Formula, Symmetry, Case, measured, Theory, Remark, Result
ordered InSe0.25S0.75, Pm-3m, -, -, AM05, -, density of electronic states g(E) within roughly 0.4 eV on either side of the Fermi level 0.449 states/eV per atom
LiAlPI, R3m, "(11-20) surface, film thickness 4.2 Å", -, PBE, "doubtful: the cells may differ in a second way, such as a distortion that only some of them made, so their differences needn't come from the stated change", electron affinity χ 2.7 eV
InGaN2, P-4m2, "Al substituting for Ga, 1 in 8", -, PBEsol, -, "a-axis length 3.331 Å; unit-cell edge length c 4.775 Å; ⟨dNN⟩ (dopant site, 4-fold coordination) 1.919 Å; volume change per atom -0.454 %"
ordered Hf0.5Zr0.5C, R-3m, "(11-20) surface, film thickness 5.0 Å", -, LDA, -, work function 3.5 eV
NiAl, R-3m, "(10-10) surface, 7.0 Å film", "NiAl (Pm-3m): work function 4.8 eV (single crystal, (110) face)", PBE, -, work function 4.2 eV
tantalum tungsten sulfide (Ta2WS6), Cm, -, -, PBE+D3(BJ), -, atomic volume 18 Å³/atom
pseudobrookite-type MgTi2O5, -, "(001) surface, film thickness 10.0 Å", -, PBEsol, -, average nearest-neighbor distance 1.841 Å; distance between the top and bottom atomic planes of the slab 8.954 Å; minimum interatomic distance 1.679 Å
SnSi4Ge5, Cm, "neutral Ge vacancy (site 3 of 5), 30-atom cell, from the pure elements", -, SevenNet-l3i5 (machine-learned potential), -, defect formation enthalpy ΔHf 1.5 eV
ZrTiO4, Pmma, "(100) surface, 7.8 Å film", -, LDA+U, -, electron affinity χ 4.1 eV
SbVO4, I-4m2, -, -, HSEsol, not the ground state, maximum atom-resolved spin moment 1.517 μB
titanium arsenide (TiAs2), Pnnm, "(010) surface, film thickness 16.4 Å", -, PBEsol, -, density of electronic states g(E) within roughly 0.2 eV on either side of the Fermi level 0.485 states/eV per atom
4H-CdI2, -, -, CdI2 (P3m1): volume 35.45 Å³/atom (diffraction), LDA, -, atomic volume 34 Å³/atom
ordered Hf0.5Zr0.5S2, P-3m1, "neutral hafnium-site vacancy (V_{Hf}), +1.5% biaxial strain in the (0001) plane, 24-atom supercell", -, HSE03, -, theoretical max. energy gap near EF 1.424 eV; theoretical energy gap between occupied and unoccupied states 1.424 eV
strontium lead fluoride (SrPbF4), R-3m, -, -, GLLB-SC, -, "theoretical direct gap Eg,dir 8.079 eV"
Al2CS, R3m, "(11-20) surface, 3.5 Å film", -, PBE0@PBE, -, theoretical Eg 3.4 eV
aluminum indium gallium arsenide (AlIn2GaAs4), P-42m, -, -, LDA, -, atomic volume 25 Å³/atom